PBE gives cubic spinel CdIn2O4 a volume of 14.4 Å³/atom. When it is measured, the volume is 13.75 Å³/atom (diffraction). PET-OMat-S (machine-learned potential) predicts that the titanium tantalum tungsten silicide TiTaWSi6 (space group P2) (under uniaxial strain of +3% in the [001] direction) has an energy relative to the unstrained cell of 12.01 meV/atom and a uniaxial stress, positive in tension of 8.765 GPa. PBE predicts that the indium copper oxide InCuO (space group Cmme) (remark: doubtful: it relaxed to a cell whose proportions differ from the given one's by over 8%) has a volume of 19.1 Å³/atom. LAK gives SiC (space group P-6m2) a density of states within about 0.2 eV of the Fermi level of 0.256 states/eV per atom and a mean Fermi velocity of 11.67 10⁵ m/s. LDA predicts that NbW3C2N2 (space group Pmm2) (remark: doubtful: it includes the strain energy of another functional's geometry) has a formation energy of -0.71 eV/atom. HSE06@PBE predicts that Si5C4Ge (space group I-4) (-1% (001) biaxial strain) has a calculated band gap of 1.52 eV. r2SCAN predicts that Gd2SeP (space group R-3m) (+1% biaxial strain in the (0001) plane) has a net magnetic moment of 0.00 μB/atom. r2SCAN gives intermetallic Ag2Al3 (space group P-3m1) (under uniaxial strain of -1.5% in the [0001] direction) a volume of 17.5 Å³/atom. SevenNet-0 (machine-learned potential) gives SrPb3 (space group Pm-3m) (-3% biaxial strain in the (001) plane) an energy relative to the unstrained cell of 6.858 meV/atom and a mean in-plane stress, positive in tension of -1.190 GPa. PET-OMat-S (machine-learned potential) predicts that TiTaCSi (space group R3m) has a lowest optical phonon at the zone centre (negative if imaginary) of 152.1 cm⁻¹. PBE predicts that the lithium niobium sulfide LiNbS3 (space group R3c) has a volume of 19.6 Å³/atom. PBE predicts that NbW (space group Cmmm) has a density of states within about 0.2 eV of the Fermi level of 0.645 states/eV per atom and an energy relative to the Cmme structure of -11.13 meV/atom. r2SCAN gives the barium yttrium manganese oxide BaY2MnO5 (space group Immm) a density of states within about 0.2 eV of the Fermi level of 0.162 states/eV per atom, a spin polarisation near the Fermi level of 30.57 % and a largest spin moment on one atom of 4.269 μB. LDA (VWN) predicts that the hafnium titanium molybdenum nitride HfTi2MoN4 (space group P3m1) has a density of states within about 0.2 eV of the Fermi level of 0.589 states/eV per atom. PBEsol+D3(BJ) predicts that Al6P4SbAs (space group Cm) (remark: doubtful) has a mean electron effective mass of 0.31 m_e. rigid-ion Morse (force field) gives Mg3Zn5O8 (space group Pm) (-1% uniaxial strain along [001]) an energy relative to the unstrained cell of 0.375 meV/atom and a uniaxial stress, positive in tension of -1.012 GPa. PBEsol predicts that rock-salt PbTe (space group Fm-3m) has a volume of 33.2 Å³/atom. As measured, it has a volume of 33.61 Å³/atom (298 K, diffraction). GW (G₀W₀@PBE) gives SiO2 (space group P3_121) (+3.6% (0001) biaxial strain) a calculated band gap of 8.81 eV. As measured, unstrained SiO2 (quartz, P3121) has a band gap of 9.0 eV (approximate). PBE predicts that the gallium aluminum arsenide Ga2AlAs3 (space group I-4m2) (under uniaxial strain of +1% in the [110] direction) (remark: doubtful) has a static dielectric constant of 16.2. PBEsol predicts that Ga3PAs2 (space group P3m1) (under uniaxial strain of -2% in the [1-100] direction) has a mean transverse strain of 0.457 %. PBEsol gives the calcium cadmium oxide Ca3CdO4 (space group Cmmm) (under uniaxial strain of -1% in the [100] direction) a longest distance from Ca to its first shell of neighbours of 2.384 Å and a mean transverse strain of 0.262 %. PBEsol gives GeSiO4 (space group P-3m1) a formation energy of -2.15 eV/atom. PW91 predicts that Zr6AlSiC4 (space group P-6m2) (remark: doubtful: it includes the strain energy of another functional's geometry) has a formation energy of -0.89 eV/atom. PBE gives the strontium titanium oxide SrTiO3 (space group Pm-3m) (constrained to the SrZrO3 lattice) a calculated band gap of 1.46 eV. In the lab, unstrained SrTiO3 (cubic perovskite, Pm-3m) shows a band gap of 3.25 eV.